When antifluorite rubidium sulphide in Fm$\bar{3}$m, No. 225 is calculated with GGA-PBEsol, the Poisson's ratio from the Hill-averaged bulk and shear moduli is 0.302, the longitudinal sound velocity v$_l$ (polycrystalline) is 3.082 km s⁻¹, the speed of sound (shear waves, polycrystal) is 1.641 km s⁻¹ and the θ$_D$ from the mean sound velocity is 162.9 K.

When rocksalt rubidium bromide in Fm$\bar{3}$m, No. 225 (under 4.5 GPa) is calculated with GGA-PBEsol, the Poisson's ratio from the Hill-averaged bulk and shear moduli is 0.385. When RbBr (rock salt, Fm-3m) at ambient pressure is measured, the Poisson's ratio is 0.298 (single crystal, 295 K, Hill average of single-crystal constants, ultrasonic pulse).

When alpha-magnesium metal is calculated with GGA-PBEsol (remark: doubtful), the Poisson's ratio from the Hill-averaged bulk and shear moduli is 0.265, the longitudinal sound velocity v$_l$ (polycrystalline) is 6.068 km s⁻¹, the speed of sound (shear waves, polycrystal) is 3.431 km s⁻¹ and the θ$_D$ from the mean sound velocity is 402.4 K. In the lab, it shows a Poisson's ratio of 0.291 (293 K, isotropic aggregate), a longitudinal speed of sound of 5585 m/s (polycrystal, 298 K, as-extruded, textured, ultrasonic pulse), a transverse speed of sound of 3163 m/s (293 K) and a Debye temperature of 320 K (calorimetric, from Cv measurements).

We ran GGA-PBE on boron nitride (BN) in F$\bar{4}$3m, No. 216 and found that its Poisson's ratio from the Hill-averaged bulk and shear moduli is 0.117, its H$_V$ (empirical estimate) is 57.62 GPa, its longitudinal sound velocity v$_l$ (polycrystalline) is 15.94 km s⁻¹, its speed of sound (shear waves, polycrystal) is 10.50 km s⁻¹ and its θ$_D$ from the mean sound velocity is 1888 K. In experiments on it, the Poisson's ratio is 0.15 (cubic), the Knoop hardness is 4700 kgf/mm² (cubic, 298 K), the longitudinal speed of sound is 16420 m/s (zincblende, orientational average, from measured elastic moduli), the transverse speed of sound is 11200 m/s, or 11.2 km/s (zinc blende, orientational average, inelastic X-ray scattering) and the Debye temperature is 1700 K (zincblende, derived from infrared spectrum, infrared spectroscopy).

We ran DFT-LDA on rock-salt CsCl in Fm-3m and found that its Poisson's ratio from the Hill-averaged bulk and shear moduli is 0.329, its longitudinal sound velocity v$_l$ (polycrystalline) is 2.848 km s⁻¹, its speed of sound (shear waves, polycrystal) is 1.437 km s⁻¹ and its θ$_D$ from the mean sound velocity is 142.3 K. Measurements on CsCl (CsCl structure, Pm-3m) find a Debye temperature of 159 K (298 K, from elastic constants). Measurements on CsCl (CsCl type, Pm-3m) find a longitudinal speed of sound of 2.82 km/s (286 K, Hill average from single-crystal constants, ultrasonic pulse) and a transverse speed of sound of 1.576 km/s (293 K, Hill average from single-crystal constants, ultrasonic pulse). Measurements on CsCl (cubic, Pm-3m) find a Poisson's ratio of 0.27 (293 K, polycrystal average from single-crystal data).

We ran GGA-PBEsol on C15 CaNi2 in Fd-3m and found that its Poisson's ratio from the Hill-averaged bulk and shear moduli is 0.302, its longitudinal sound velocity v$_l$ (polycrystalline) is 5.312 km s⁻¹, its speed of sound (shear waves, polycrystal) is 2.828 km s⁻¹ and its θ$_D$ from the mean sound velocity is 383.7 K.

We ran GGA-PBEsol on perovskite potassium trifluorozincate in Pm$\bar{3}$m, No. 221 and found that its Poisson's ratio from the Hill-averaged bulk and shear moduli is 0.304, its longitudinal sound velocity v$_l$ (polycrystalline) is 5.681 km s⁻¹, its speed of sound (shear waves, polycrystal) is 3.014 km s⁻¹ and its θ$_D$ from the mean sound velocity is 423.7 K. In the lab, it shows a Poisson's ratio of 0.289 (cubic perovskite, 295 K, Hill average of measured single-crystal elastic constants, ultrasonic pulse), a longitudinal speed of sound of 5.733 km/s (perovskite, 295 K, Hill average of measured single-crystal constants, ultrasonic pulse), a transverse speed of sound of 3.121 km/s (cubic perovskite, 295 K, isotropic Hill average of measured single-crystal elastic constants, ultrasonic pulse) and a Debye temperature of 437 K (from elastic constants, quoted as experimental).

When anatase HfO2 in I41/amd is calculated with GGA-PBEsol (remark: doubtful), the Poisson's ratio from the Hill-averaged bulk and shear moduli is 0.383 and the longitudinal sound velocity v$_l$ (polycrystalline) is 5.580 km s⁻¹. Experimentally, HfO2 (phase not stated) has a Poisson's ratio of 0.25 (bulk value).

We ran PET-OMAD-S (machine-learned potential) on PtCu3 in Pm-3m and found that its Poisson's ratio from the Hill-averaged bulk and shear moduli is 0.354, its longitudinal sound velocity v$_l$ (polycrystalline) is 4.509 km s⁻¹, its speed of sound (shear waves, polycrystal) is 2.144 km s⁻¹ and its θ$_D$ from the mean sound velocity is 310.9 K.

When rock-salt RbI in Fm-3m is calculated with rSCAN, the Poisson's ratio from the Hill-averaged bulk and shear moduli is 0.278, the longitudinal sound velocity v$_l$ (polycrystalline) is 2.276 km s⁻¹, the speed of sound (shear waves, polycrystal) is 1.263 km s⁻¹ and the θ$_D$ from the mean sound velocity is 113.2 K. Experimentally, it has a Poisson's ratio of 0.303 (isotropic average of measured elastic constants), a longitudinal speed of sound of 2.24 km/s (298 K), a transverse speed of sound of 1.2 km/s (at 298 K) and a Debye temperature of 108 K (NaCl structure, 298 K, from elastic constants, from room-temperature elastic constants).

When carobbiite (potassium fluoride) is calculated with GGA-PBEsol, the Poisson's ratio from the Hill-averaged bulk and shear moduli is 0.272, the longitudinal sound velocity v$_l$ (polycrystalline) is 4.756 km s⁻¹, the speed of sound (shear waves, polycrystal) is 2.661 km s⁻¹ and the θ$_D$ from the mean sound velocity is 333.3 K. Measurements on it find a Poisson's ratio of 0.27 (rock salt, 298 K, Hill average of single-crystal constants, ultrasonic pulse), a longitudinal speed of sound of 4.63 km/s (NaCl structure, polycrystal, derived from elastic constants and density, VRH average), a transverse speed of sound of 2.549 km/s (rock salt, 300 K, Hill average of single-crystal constants, ultrasonic pulse) and a Debye temperature of 335 K.

When B3 aluminium phosphide is calculated with GGA-PBEsol, the Poisson's ratio from the Hill-averaged bulk and shear moduli is 0.276, the longitudinal sound velocity v$_l$ (polycrystalline) is 7.938 km s⁻¹, the speed of sound (shear waves, polycrystal) is 4.416 km s⁻¹ and the θ$_D$ from the mean sound velocity is 535.2 K. Measurements on it find a Debye temperature of 687 K (300 K).

When rocksalt magnesium selenide in Fm$\bar{3}$m, No. 225 is calculated with GGA-PBEsol, the Poisson's ratio from the Hill-averaged bulk and shear moduli is 0.223, the longitudinal sound velocity v$_l$ (polycrystalline) is 5.427 km s⁻¹, the speed of sound (shear waves, polycrystal) is 3.241 km s⁻¹ and the θ$_D$ from the mean sound velocity is 392.1 K.

We ran GGA-PBEsol on cubic Li3Bi in Fm-3m and found that its Poisson's ratio from the Hill-averaged bulk and shear moduli is 0.190.

We ran PW91 on Ca$_3$GeP in Pm$\bar{3}$m, No. 221 and found that its Poisson's ratio from the Hill-averaged bulk and shear moduli is 0.240, its longitudinal sound velocity v$_l$ (polycrystalline) is 5.209 km s⁻¹, its speed of sound (shear waves, polycrystal) is 3.045 km s⁻¹ and its θ$_D$ from the mean sound velocity is 319.6 K.

We ran GGA-PBEsol on W$_2$CoNi in Pmmm, No. 47 and found that its Poisson's ratio from the Hill-averaged bulk and shear moduli is 0.304, its longitudinal sound velocity v$_l$ (polycrystalline) is 5.489 km s⁻¹, its speed of sound (shear waves, polycrystal) is 2.911 km s⁻¹ and its θ$_D$ from the mean sound velocity is 413.8 K.

We ran GGA-PBE on perovskite KMgF3 in Pm-3m and found that its Poisson's ratio from the Hill-averaged bulk and shear moduli is 0.234, its longitudinal sound velocity v$_l$ (polycrystalline) is 6.423 km s⁻¹, its speed of sound (shear waves, polycrystal) is 3.784 km s⁻¹ and its θ$_D$ from the mean sound velocity is 527.1 K. Experiment gives it a Poisson's ratio of 0.233 (perovskite, single crystal, 293 K, Hill average of single-crystal constants, ultrasonic pulse), a longitudinal speed of sound of 6.683 km/s (cubic perovskite, 298 K, Hill average of single-crystal elastic constants, ultrasonic pulse), a transverse speed of sound of 3.938 km/s (cubic perovskite, 298 K, Hill average of single-crystal elastic constants, ultrasonic pulse) and a Debye temperature of 570 K (120 K, from elastic constants, VRH average of Reshchikova's).

We ran DFT-LDA on beryllium telluride (BeTe) in F$\bar{4}$3m, No. 216 (under 2 GPa) and found that its Poisson's ratio from the Hill-averaged bulk and shear moduli is 0.242, its longitudinal sound velocity v$_l$ (polycrystalline) is 4.936 km s⁻¹, its speed of sound (shear waves, polycrystal) is 2.880 km s⁻¹ and its θ$_D$ from the mean sound velocity is 345.6 K.

We ran GGA-PBEsol on zincblende cadmium telluride in F$\bar{4}$3m, No. 216 and found that its Poisson's ratio from the Hill-averaged bulk and shear moduli is 0.349, its longitudinal sound velocity v$_l$ (polycrystalline) is 3.210 km s⁻¹, its speed of sound (shear waves, polycrystal) is 1.544 km s⁻¹ and its θ$_D$ from the mean sound velocity is 159.2 K. In the lab, it shows a Poisson's ratio of 0.41 (zincblende), a longitudinal speed of sound of 3.35 km/s (zincblende), a transverse speed of sound of 1.7 km/s (zincblende, 300 K) and a Debye temperature of 160 K (calorimetric, limit T to 0 K).

We ran DFT-LDA on antifluorite lithium sulphide in Fm$\bar{3}$m, No. 225 and found that its Poisson's ratio from the Hill-averaged bulk and shear moduli is 0.188, its longitudinal sound velocity v$_l$ (polycrystalline) is 7.317 km s⁻¹, its speed of sound (shear waves, polycrystal) is 4.534 km s⁻¹ and its θ$_D$ from the mean sound velocity is 612.0 K.

When MgAuSb in F$\bar{4}$3m, No. 216 is calculated with PET-OMAD-S (machine-learned potential), the Poisson's ratio from the Hill-averaged bulk and shear moduli is 0.354, the longitudinal sound velocity v$_l$ (polycrystalline) is 3.449 km s⁻¹, the speed of sound (shear waves, polycrystal) is 1.640 km s⁻¹ and the θ$_D$ from the mean sound velocity is 194.9 K.

We ran GGA-PBEsol on Hf$_3$BPb in Pm$\bar{3}$m, No. 221 and found that its Poisson's ratio from the Hill-averaged bulk and shear moduli is 0.264, its longitudinal sound velocity v$_l$ (polycrystalline) is 4.146 km s⁻¹, its speed of sound (shear waves, polycrystal) is 2.349 km s⁻¹ and its θ$_D$ from the mean sound velocity is 291.1 K.

We ran GGA-PBEsol on VFe$_2$Ga in Fm$\bar{3}$m, No. 225 and found that its Poisson's ratio from the Hill-averaged bulk and shear moduli is 0.272, its longitudinal sound velocity v$_l$ (polycrystalline) is 7.045 km s⁻¹, its speed of sound (shear waves, polycrystal) is 3.941 km s⁻¹ and its θ$_D$ from the mean sound velocity is 583.0 K.

When rocksalt potassium bromide in Fm$\bar{3}$m, No. 225 (under 6 GPa) is calculated with GGA-PBE, the Poisson's ratio from the Hill-averaged bulk and shear moduli is 0.370. Experimentally, KBr (rock salt, Fm-3m) at ambient pressure has a Poisson's ratio of 0.276 (single crystal, 300 K, Hill average of single-crystal constants, ultrasonic pulse).

We ran GGA-PBEsol on B1 potassium chloride and found that its Poisson's ratio from the Hill-averaged bulk and shear moduli is 0.272, its longitudinal sound velocity v$_l$ (polycrystalline) is 3.970 km s⁻¹, its speed of sound (shear waves, polycrystal) is 2.222 km s⁻¹ and its θ$_D$ from the mean sound velocity is 235.7 K. In the lab, it shows a Poisson's ratio of 0.29 (rocksalt), a longitudinal speed of sound of 3.926 km/s (295 K, Voigt-Reuss-Hill average of measured elastic constants), a transverse speed of sound of 2.18 km/s (sylvite, isotropic polycrystalline average) and a Debye temperature of 240 K (single crystal, from elastic constants, from sound velocities).

We ran GGA-PBEsol on cubic antiperovskite Ca$_3$NSb and found that its Poisson's ratio from the Hill-averaged bulk and shear moduli is 0.168, its longitudinal sound velocity v$_l$ (polycrystalline) is 5.908 km s⁻¹, its speed of sound (shear waves, polycrystal) is 3.733 km s⁻¹ and its θ$_D$ from the mean sound velocity is 435.6 K.

When gamma-magnesium silver antimonide is calculated with PET-OMAD-S (machine-learned potential), the Poisson's ratio from the Hill-averaged bulk and shear moduli is 0.386.

We ran GGA-PBEsol on rock-salt NaCl in Fm-3m and found that its Poisson's ratio from the Hill-averaged bulk and shear moduli is 0.254, its longitudinal sound velocity v$_l$ (polycrystalline) is 4.629 km s⁻¹, its speed of sound (shear waves, polycrystal) is 2.656 km s⁻¹ and its θ$_D$ from the mean sound velocity is 314.1 K. Experiment gives NaCl (Fm-3m) a Poisson's ratio of 0.24 (Voigt average from experimental elastic constants), a longitudinal speed of sound of 4.666 km/s (isotropic speed), a transverse speed of sound of 2.59 km/s (halite, isotropic polycrystalline average) and a Debye temperature of 300 K (calorimetric).

We ran GGA-PBEsol on sphalerite (zinc sulphide) and found that its Poisson's ratio from the Hill-averaged bulk and shear moduli is 0.311, its longitudinal sound velocity v$_l$ (polycrystalline) is 5.463 km s⁻¹, its speed of sound (shear waves, polycrystal) is 2.860 km s⁻¹ and its θ$_D$ from the mean sound velocity is 356.0 K. In the lab, it shows a Poisson's ratio of 0.29 (sphalerite, CVD material), a longitudinal speed of sound of 5.38 km/s (sphalerite, isotropic polycrystalline average), a transverse speed of sound of 2.78 km/s (from the shear modulus and density) and a Debye temperature of 315 K (zincblende).

When zincblende cadmium sulphide is calculated with GGA-PBEsol, the Poisson's ratio from the Hill-averaged bulk and shear moduli is 0.370, the longitudinal sound velocity v$_l$ (polycrystalline) is 4.188 km s⁻¹, the speed of sound (shear waves, polycrystal) is 1.899 km s⁻¹ and the θ$_D$ from the mean sound velocity is 219.0 K. As measured, CdS (P63mc) has a Poisson's ratio of 0.38 and a longitudinal speed of sound of 4.25 km/s (single crystal, low temperature, resonant Brillouin scattering). As measured, CdS (hexagonal, P63mc) has a Debye temperature of 215 K. As measured, CdS (hexagonal, point group 6mm, P63mc) has a transverse speed of sound of 1800 m/s, or 1.8 km/s (single crystal, shear mode).

We ran GGA-PBEsol on zincblende boron phosphide and found that its Poisson's ratio from the Hill-averaged bulk and shear moduli is 0.135, its H$_V$ (empirical estimate) is 24.66 GPa, its longitudinal sound velocity v$_l$ (polycrystalline) is 11.35 km s⁻¹, its speed of sound (shear waves, polycrystal) is 7.372 km s⁻¹ and its θ$_D$ from the mean sound velocity is 1065 K. When it is measured, the Poisson's ratio is 0.15 (polycrystal, derived from nanoindentation modulus and X-ray bulk modulus), the Vickers hardness is 33 GPa (indentation) and the Debye temperature is 985 K.

We ran DFT-LDA on C15 HfNi$_2$ in Fd$\bar{3}$m, No. 227 and found that its Poisson's ratio from the Hill-averaged bulk and shear moduli is 0.305, its longitudinal sound velocity v$_l$ (polycrystalline) is 5.201 km s⁻¹, its speed of sound (shear waves, polycrystal) is 2.754 km s⁻¹ and its θ$_D$ from the mean sound velocity is 391.0 K.